Simulation summary

According to GGA-PBE, a (110) thin film of KCl (approximately 8 Å thick, with Rb on the outermost K sites) has a VBM depth below vacuum of 5.3 eV.
At the r2SCAN+rVV10 level, La2ScFeO6 (11-20) (space group #187) (film 7.6 angstroms in thickness) (remark: not the ground state) shows a VBM depth below vacuum of 3.8 eV.
According to rev-vdW-DF2, a 2D sheet of MoSSe (space group #8) (thickness of 2 layers) (remark: doubtful) has a VBM depth below vacuum of 5.2 eV.
According to HSE, α-PbO2-type TiO2 (001) (film 9.8 angstroms in thickness) has a VBM depth below vacuum of 8.0 eV. In experiments on TiO2 (P42/mnm), the ionisation energy is 7.57 eV (single crystal, (001) face, UPS work function plus XPS valence-band edge).
At the GGA-PBEsol level, a sheet of Pt2SSe3 (remark: doubtful) shows a VBM depth below vacuum of 5.9 eV.
According to PBE0, the (110) surface of Cd2V2O7 (space group C2/m) (5.5 Å film) has a VBM depth below vacuum of 8.7 eV.
At the GGA-PBE level, a 2D sheet of PbSnS2 (space group #11) (thickness of 2 layers) shows a VBM depth below vacuum of 3.8 eV.
At the GGA-PBEsol level, the (001) surface of Al4SiO8 (space group C2/m) (22.1 Å film) shows a VBM depth below vacuum of 6.6 eV.
According to PBE0@PBE, the (010) surface of Zn4S3Se (space group Cm) (9.6 Å film) has a VBM depth below vacuum of 7.2 eV.
According to DFT-LDA, InGaAsSb (100) (space group #25) (film 15.3 angstroms in thickness) has a VBM depth below vacuum of 4.7 eV.
At the HSE level, ordered Hf0.5Ti0.5O2 (100) (space group #51) (film 7.8 angstroms in thickness) shows a VBM depth below vacuum of 7.8 eV.
At the DFT-LDA level, arsenopyrite-type RuSbTe (001) (space group #14) (film 6.1 angstroms in thickness) shows a VBM depth below vacuum of 4.9 eV.
According to r²SCAN, ordered Zr0.5Ti0.5O2 (100) (space group #31) (film 3.9 angstroms in thickness) has a VBM depth below vacuum of 7.9 eV.
At the DFT-LDA level, ordered GeSe0.5Te0.5 (010) (space group #8) (film 8.1 angstroms in thickness) shows a VBM depth below vacuum of 5.1 eV.
At the r²SCAN level, Pb3SSeTe (11-20) (space group #156) (film 8.9 angstroms in thickness) shows a VBM depth below vacuum of 5.0 eV.
According to r²SCAN, Mg2Zn4S3Te3 (010) (space group #8) (film 12.4 angstroms in thickness) has a VBM depth below vacuum of 5.7 eV.
At the PW91 level, ordered InP0.5Sb0.5 (11-20) (space group #156) (film 8.7 angstroms in thickness) shows a VBM depth below vacuum of 4.9 eV.
At the GGA-PBE level, Li2NbBiO6 (11-20) (space group #148) (film 10.4 angstroms in thickness) shows a VBM depth below vacuum of 7.0 eV.
At the PW91 level, the (10-10) surface of H4NF (space group P63mc) (3.8 Å film) shows a VBM depth below vacuum of 6.7 eV.
According to r2SCAN+SOC, a 2D sheet of ordered Hf0.75Ti0.25Se2 (space group #12) (1-layer) has a VBM depth below vacuum of 5.4 eV.
At the GGA-PBE level, ordered Ga0.5Al0.5N (100) (space group #31) (film 9.5 angstroms in thickness) shows a VBM depth below vacuum of 5.8 eV.
According to r²SCAN, the (11-20) surface of Cd5S4Se (space group R3m) (4.2 Å film) has a VBM depth below vacuum of 6.2 eV.
According to BLYP, 4H-SiC (10-10) (8.0 Å thick hydrogen-passivated film) has a VBM depth below vacuum of 4.9 eV.
According to r2SCAN+SOC, LaSH (100) (space group #129) (film 16.3 angstroms in thickness) has a VBM depth below vacuum of 3.9 eV.